* rhombohedral Al<sub>2</sub>PAs (space group R3m), shear strain of +1.2% between the [0001] and [1-100] directions: HSE06@PBE calculated E<sub>g</sub> (direct) 2.950 eV
* trigonal SnO<sub>2</sub> (space group P3<sub>2</sub>21): r2SCAN calculated E<sub>g</sub> (direct) 2.431 eV; vs measured: SnO2 (P42/mnm): band gap = 3.6 eV (n-type)
* anatase HfO2 (space group I41/amd): PBEsol0 calculated E<sub>g</sub> (direct) 7.155 eV; vs measured: HfO2 (monoclinic, P21/c): smallest direct gap = 5.61 eV (powder, 300 K, diffuse reflectance)
* Sr2PbO4 (space group Pbam), +1.5% uniaxial strain along [100]: PBEsol calculated E<sub>g</sub> (direct) 1.609 eV; vs measured: unstrained Sr2PbO4 (orthorhombic Pbam): band gap = 1.75 eV (powder, 300 K, UV-Vis diffuse reflectance)
* rhombohedral MgSiO<sub>3</sub> (space group R3m): LDA calculated E<sub>g</sub> (direct) 0.304 eV; vs measured: MgSiO3 (enstatite, Pbca): band gap = 8.8 eV (300 K, normal-incidence specular reflectance)
* BaCa3Al2Nb2O12 (space group I4mm): HSE06@PBE calculated E<sub>g</sub> (direct) 2.977 eV
* tetragonal SnZrHf<sub>2</sub>O<sub>8</sub> (space group P-42m): PBE calculated E<sub>g</sub> (direct) 3.855 eV
* rhombohedral In<sub>3</sub>YN<sub>4</sub> (space group R-3m): HSE06 calculated E<sub>g</sub> (direct) 1.842 eV
* CaS (space group Fm-3m), on the lattice of SrS: GW (G0W0@PBE) calculated E<sub>g</sub> (direct) 4.683 eV; vs measured: unstrained CaS (Fm-3m): smallest direct gap = 5.3 eV
* anatase TiO2 (space group I41/amd): HSE06 calculated E<sub>g</sub> (direct) 3.995 eV; vs measured: smallest direct gap = 3.5 eV (anatase)
* SnPbS<sub>2</sub>, 2D slab, in-plane ε<sub>xx</sub> = ε<sub>yy</sub> = +1.5%: HSE06@PBE calculated E<sub>g</sub> (direct) 2.037 eV
* monoclinic Pb<sub>4</sub>SSe<sub>3</sub> (space group Pm), pressure: 2 GPa: HSE06@PBE calculated E<sub>g</sub> (direct) 1.103 eV
* monoclinic Al<sub>2</sub>GaInO<sub>6</sub> (space group Cm), shear strain of +0.75% between the [001] and [010] directions: r2SCAN calculated E<sub>g</sub> (direct) 2.861 eV
* MgCl<sub>2</sub>, 2D slab: PBEsol calculated E<sub>g</sub> (direct) 5.911 eV
* γ-Ge3N4 (space group Fd-3m): HSE06@PBE calculated E<sub>g</sub> (direct) 3.389 eV
* trigonal HgTe (space group P3<sub>2</sub>21): HSE06 calculated E<sub>g</sub> (direct) 1.293 eV; vs measured: HgTe (F-43m): band gap = 0.0 eV (300 K)